First-principles data

| Compound | Space group | System | Theory | Average volume per atom [Å^3/atom] | experiment |
|---|---|---|---|---|---|
| magnesite (magnesium carbonate) | R3̄c | - | GGA-PBEsol | 9.4 | volume 9.31 Å³/atom (diffraction) |
| Hf2ZrC3 | P-3m1 | - | GGA-PBEsol | 12.4 | - |
| NbHf₂O₆ | P3̄m1 | uniaxial strain ∥ [11̄00]: -0.75% | PET-OMAD-S (machine-learned potential) | 10.4 | - |
| PbCdTi₂ | Pmmm | ε_biax = +1.5% in the (001) plane | PET-OMAD-S (machine-learned potential) | 19.3 | - |